DFT results

Task: estimate the DD-RSH-CAM with spin-orbit coupling result for defect stannite ZnGa<sub>2</sub>Se<sub>4</sub>.
Answer: computed E<sub>gap</sub> 2.37 eV
Experiment gives it a band gap of 2.44 eV (defective stannite, single crystal, 0 K, temperature-dependent optical absorption).